{"formula": "K3NaW2O8", "sg": "C2/c", "xc": "DFT-r2SCAN", "volume [Å³/atom]": 17, "experiment": "volume 17.39 Å³/atom (293 K, diffraction)"}
{"formula": "Ba9Ca17PdO27", "sg": "Cm", "case": "no spin", "xc": "r2SCAN0", "volume [Å³/atom]": 16}
{"formula": "BrNZr", "sg": "No. 166", "xc": "optB86b-vdW", "volume [Å³/atom]": 19, "experiment": "BrNZr (Pmmn): volume 21.37 Å³/atom (diffraction)"}
{"formula": "Mo2O11P3", "sg": "No. 5", "xc": "r2SCAN+U", "volume [Å³/atom]": 14}